How well do first-principles methods describe CsCl-type PrCd?

Volume: calculated: r2SCAN meta-GGA 29 Å³/atom | expt.: 27.87 Å³/atom (diffraction)